Simulation summary

Compound, Space group, Case, Functional, Result, measured
lithium nickel iron fluoride LiNiFeF5, C2/c, -, r²SCAN+U, formation enthalpy -2.5 eV/atom, -
CaB2C2, I4/mcm, -, diffusion Monte Carlo on cohesion (with LDA's fixed nodes), DMC atomization energy per atom 6.23 eV/atom, -
Li2TiSiO5, C2/c, -, r²SCAN, ρ_calc 3.05 g/cm³; energy relative to the most stable decomposition products 66 meV per atom; cohesive energy of the solid 5.85 eV/atom, -
barium iridium tantalum selenide Ba2IrTaSe6, R-3, -, HSE, calculated direct band gap 0.55 eV, -
Hg4AsI5, Cmce, -, r²SCAN+rVV10, V/N 36 A^3/atom, -
Cs3AgSe, Pnma, -, HSE, calculated energy gap 2.0 eV, -
TiO2, C2/m, -, r²SCAN, formation enthalpy -3.3 eV/atom, "TiO2 (phase not stated): formation enthalpy -912 kJ/mol, or -3.15 eV/atom (298 K)"
Cs2NbOF5, I4mm, -, DD-r²SCANH with spin-orbit coupling, calculated energy gap 9.3 eV, -
barium strontium yttrium oxide Ba2SrY4O9, R3, -, BEEF-vdW, magnetic moment 0.0 μ_B/atom, -
Zr9Ti3Al4 intermetallic, P-6m2, -, r²SCAN, ρ_calc 5.59 g/cm³; energy relative to the most stable decomposition products 34 meV per atom; cohesive energy of the solid 5.25 eV/atom; total DOS at the Fermi energy 0.55 per eV per atom, -
Ca2MgTeO6, P2_1/c, -, HSE, calculated energy gap 5.2 eV, -
Ba2BiNbO6, Fm-3m, -, HSE, calculated direct band gap 3.24 eV, "Ba2BiNbO6 (double perovskite, R-3): smallest direct gap 3.24 eV (film, UV-vis transmission and reflection)"
PaTiSe4, P2/m, -, r²SCAN+rVV10, V/N 27 A^3/atom, -
BeGeN2, Cm, -, HSE, formation enthalpy -0.6 eV/atom, -
CsCl-type CsF, Pm-3m, -, r²SCAN0, formation enthalpy -2.8 eV/atom, "CsF (B1, Fm-3m): formation enthalpy -554.7 kJ/mol (298.15 K)"
calcium oxide CaO, -, -, r²SCAN, ρ_calc 3.38 g/cm³; energy relative to the most stable decomposition products -965 meV per atom; cohesive energy of the solid 5.68 eV/atom, "density 3.4 g/cm³ (298 K), cohesive energy 1061 kJ/mol"
ytterbium hafnium oxide YbHfO3, Pnma, spin polarization neglected, r²SCAN+U, ρ_calc 10.45 g/cm³, -
lanthanum ruthenium iodide La3RuI3, P-31m, -, r²SCAN+rVV10, V/N 37 A^3/atom, "La3RuI3 (P21/m): volume 36.19 Å³/atom (293 K, diffraction)"
lithium copper nitride Li2CuN, Pbcm, -, HSE, V/N 11 A^3/atom, -
V12Cr intermetallic, I4/m, -, GGA-PBE, magnetic moment 0.0 μ_B/atom, -
Al3BO6, Pmn2_1, -, r²SCAN+U, magnetic moment 0.0 μ_B/atom, -
HgPd2F6, Pmn21, -, r²SCAN, formation enthalpy -1.4 eV/atom, -
potassium hafnium iridium oxide K2HfIrO6, Fmmm, -, r²SCAN, formation enthalpy -2.0 eV/atom, -
GdMgNi3Pt intermetallic, R3m, -, r²SCAN+rVV10, ρ_calc 10.25 g/cm³; energy relative to the most stable decomposition products 5 meV per atom; cohesive energy of the solid 5.02 eV/atom; total DOS at the Fermi energy 0.51 per eV per atom, -
VSi2O6, P-1, -, r²SCAN+rVV10, ρ_calc 3.09 g/cm³; energy relative to the most stable decomposition products 32 meV per atom; cohesive energy of the solid 6.42 eV/atom, -
lanthanum nickel antimonide LaNiSb, P6_3/mmc, spin polarization neglected, r²SCAN, formation enthalpy -1.0 eV/atom, -
NiP3O9, P1, -, "r²SCAN fit to orders, mean field", Curie temperature T_C in the mean-field approximation (energy-mapping method) 13 K, -
Zn2GaSbN4, I-4, -, r²SCAN+D4, ρ_calc 6.38 g/cm³; energy relative to the most stable decomposition products 5 meV per atom, -
HgTi2N2Cl4, P21/c, -, r²SCAN+rVV10, bulk modulus B_0 34 GPa, -
LiIrSn4 intermetallic, I4/mcm, -, r²SCAN, V/N 21 A^3/atom, volume 20.21 Å³/atom (diffraction)
titanium aluminum silicide TiAl2Si, I-4m2, -, GGA-PBE, bulk modulus B_0 117 GPa, -
monoclinic Li2CO3, -, -, r²SCAN, bulk modulus B_0 60 GPa, "bulk modulus 31.5 GPa (powder, high-pressure neutron diffraction)"